Simulation summary

At the DFT-PBEsol level, GaAlNP (Pmm2) (-1.5% uniaxial strain along [100]) shows a strain energy of 2.047 meV per atom and a stress along the uniaxial loading direction (positive for tension) of -2.715 GPa.

According to DFT-PBE, Pd6GeBi (R-3m) (-1.5% biaxial strain in the (0001) plane) has a calculated band gap E<sub>g</sub> of 0.0 eV.

According to DFT-PBE, rhombohedral Zr<sub>3</sub>Hf<sub>2</sub>N<sub>5</sub> (R-3m, No. 166) has a mean density of states in a window of roughly ±0.2 eV centred on E<sub>F</sub> of 0.326 states/eV per atom, a VRH shear modulus G of 152.9 GPa, a modulus of elasticity (Hill average) of 382.1 GPa, a C<sub>11</sub> of 449.1 GPa, a C<sub>12</sub> of 140.6 GPa and a C<sub>13</sub> of 173.2 GPa.

At the DFT-PBE level, orthorhombic Al<sub>3</sub>CuPtRh (Pmmm, No. 47) shows a mean density of states in a window of roughly ±0.2 eV centred on E<sub>F</sub> of 0.364 states/eV per atom.

According to PBE+D3(BJ), rhombohedral Mg<sub>2</sub>AsI (R3m, No. 160) has a C<sub>33</sub> of 33.24 GPa, a C<sub>44</sub> of 6.12 GPa, an isotropic Poisson ratio (VRH) of 0.334, a speed of sound (longitudinal, polycrystalline) of 3.425 km s⁻¹, a transverse sound velocity v<sub>t</sub> of the polycrystalline aggregate of 1.709 km s⁻¹ and a θ<sub>D</sub> from elastic constants of 182.4 K.

At the SevenNet-l3i5 (machine-learned potential) level, tetragonal Au<sub>5</sub>Ag<sub>3</sub> (I4/mmm, No. 139) (under biaxial strain of +2% in the (110) plane, other dimensions fixed) shows a strain energy of 10.43 meV per atom and an average in-plane stress (σ<sub>xx</sub> + σ<sub>yy</sub>)/2 (tensile > 0) of 4.383 GPa.

At the DFT-PBEsol level, a freestanding sheet of CdBr<sub>2</sub> (cadmium bromide) shows a valence band maximum below the vacuum level of 7.2 eV.

According to DFT-r2SCAN, rhombohedral MoSeTe (R3m, No. 160) (remark: doubtful: it includes the strain energy of another functional's geometry) has a formation energy per atom of -0.5 eV atom⁻¹.

At the LAK level, tetragonal MoW<sub>3</sub>O<sub>12</sub> (P4/mmm, No. 123) (remark: doubtful: it includes the strain energy of another functional's geometry) shows a formation energy per atom of -2.3 eV atom⁻¹.

At the DFT-PBE level, rhombohedral NbTaK<sub>2</sub>O<sub>6</sub> (R3m, No. 160) (biaxial ε<sub>∥</sub> = +3%, (0001) plane) shows a strain energy of 17.91 meV per atom and an average in-plane stress (σ<sub>xx</sub> + σ<sub>yy</sub>)/2 (tensile > 0) of 7.097 GPa.

According to PBE+D3(BJ), demicheleite-(Br) (BiSBr) (Pnma) (+2.25% uniaxial strain along [010]) has an electron effective mass m* of 0.39 mₑ.

According to rev-vdW-DF2, trigonal Ge<sub>2</sub>VSbTe<sub>5</sub> (P3m1, No. 156) (under biaxial strain of -2.25% in the (0001) plane, other dimensions fixed) has a mean nearest-neighbour distance of 2.842 Å, a shortest V–neighbor distance in the first coordination shell of 2.736 Å and a distance from V to its farthest first-shell neighbor of 2.818 Å.

At the DFT-r2SCAN level, Pb3Hf2SnO9 (P4/mmm) (remark: doubtful) shows an electron effective mass m* of 0.30 mₑ.

According to PET-OMat-S+D3(BJ) (machine-learned potential), orthorhombic GeSiO<sub>4</sub> (Cmmm, No. 65) (biaxial ε<sub>∥</sub> = -3%, (001) plane) has a strain energy of 23.30 meV per atom and an average in-plane stress (σ<sub>xx</sub> + σ<sub>yy</sub>)/2 (tensile > 0) of -15.11 GPa.

When AgInTe2 (I-42d) is measured, the highest zone-centre phonon is 168 cm⁻¹ (far-infrared reflectivity). According to DFT-PBE, tetragonal AgInTe<sub>2</sub> (silver indium telluride) (P-4m2, No. 115) (remark: without LO-TO splitting) has a highest Γ-point phonon frequency of 164 cm^-1.

At the rev-vdW-DF2 level, a freestanding sheet of SnGeS<sub>2</sub> (uniaxially strained in-plane by -0.75%, normal to a shortest lattice vector) shows an EA of 4.0 eV.

According to SevenNet-l3i5 (machine-learned potential), tetragonal MoWO<sub>6</sub> (I4/mmm, No. 139) (biaxial ε<sub>∥</sub> = -1.5%, (100) plane) has a V/N of 14 Å^3/atom.

According to DFT-PBEsol, monoclinic TiHfN<sub>2</sub> (C2/m, No. 12) has a mean density of states in a window of roughly ±0.4 eV centred on E<sub>F</sub> of 0.389 states/eV per atom.

According to DFT-PBE, rhombohedral AlInSc<sub>2</sub>O<sub>6</sub> (R3, No. 146) has a V/N of 11 Å^3/atom.

According to PET-OMat-S (machine-learned potential), rhombohedral SbFeNi<sub>2</sub>O<sub>6</sub> (R3, No. 146) (remark: without LO-TO splitting) has a highest Γ-point phonon frequency of 634 cm^-1.

As measured, unstrained InP (zinc blende, F-43m) has a highest zone-centre phonon of 302 cm⁻¹ (confocal micro-Raman). According to DFT-r2SCAN, wurtzite indium phosphide (ε_[0001] = +1%, uniaxial) (remark: without LO-TO splitting) has a highest Γ-point phonon frequency of 327 cm^-1.

Experiment gives CdS (F-43m) a highest zone-centre phonon of 246 cm⁻¹ (film, 4.1 nm, 100 K, in situ resonant Raman). According to DFT-PBE, zinc-blende CdS (F-43m) (at 8 GPa) (remark: without LO-TO splitting) has a highest Γ-point phonon frequency of 266 cm^-1.

At the SevenNet-l3i5 (machine-learned potential) level, rhombohedral ZnMg<sub>3</sub>O<sub>4</sub> (R-3m, No. 166) shows a formation energy per atom of -2.4 eV atom⁻¹.

At the PBE+D3(BJ) level, monoclinic MoWS<sub>2</sub>Se<sub>2</sub> (Cm, No. 8) (under biaxial strain of +1% in the (100) plane, other dimensions fixed) shows a strain energy of 2.686 meV per atom and an average in-plane stress (σ<sub>xx</sub> + σ<sub>yy</sub>)/2 (tensile > 0) of 2.509 GPa.